DFT results

Formula	Space group	Theory	Remark	Highest Γ-point phonon frequency [cm-1]	measured
rocksalt LiI	-	optB88-vdW	without LO-TO splitting	136	LiI (Fm-3m): highest zone-centre phonon = 144 cm⁻¹ (film, far-infrared transmission)
ScCo2	Fd-3m	r²SCAN	without LO-TO splitting	321	-
Ti3TaO8	P2	r2SCAN+U	has imaginary modes; without LO-TO splitting	827	-